First-principles data

Crystal	Space group	System	Theory	Remark	Result	experiment
ordered W0.5Mo0.5O3	P4/nmm	fluorine at the oxygen position (FO) (next to 1 W), site fraction 1/24	PBEsol	-	calculated largest eigenvalue gap in the neighborhood of the Fermi level 0.246 eV; calculated energy gap between occupied and unoccupied states 0.000 eV	-
BiSbSe3	-	sheet	LAK	-	electron affinity (EA) 4.5 eV	-
In5GaTe3Se3	Cm	sheet, 2 layers thick	PET-OMat-S+D3(BJ) (machine-learned potential)	-	energy of cleavage 0.3 J/m²	-
Cd3SeTe2	Pm	-	PBEsol	-	calculated largest eigenvalue gap in the neighborhood of the Fermi level 0.408 eV; calculated energy gap between occupied and unoccupied states 0.408 eV	-
Hg2SSe	P3m1	(11-20) surface, 8.5 Å film	WC	-	electron affinity (EA) 4.7 eV	-
rock-salt TaC(110) surface	-	thickness t = 11.1 Å	vdW-DF-cx	doubtful: it includes the strain energy of another functional's geometry	surface energy γ 3.8 J/m²	TaC (phase not stated): mean surface energy 1.29 J/m² (1373 K)
GdN (gadolinium nitride)	Fm-3m	(001)-oriented surface, thickness t = 9.8 Å	PBEsol	-	calculated band gap Eg 0.0 eV	GdN (Fm-3m): band gap 0.95 eV (film, 95 nm, optical absorption)
CaMgHf2P4 (calcium magnesium hafnium phosphide)	P4/mmm	-	r²SCAN+D3(BJ)	doubtful	DOS within ~0.4 eV of EF 0.231 states/eV per atom	-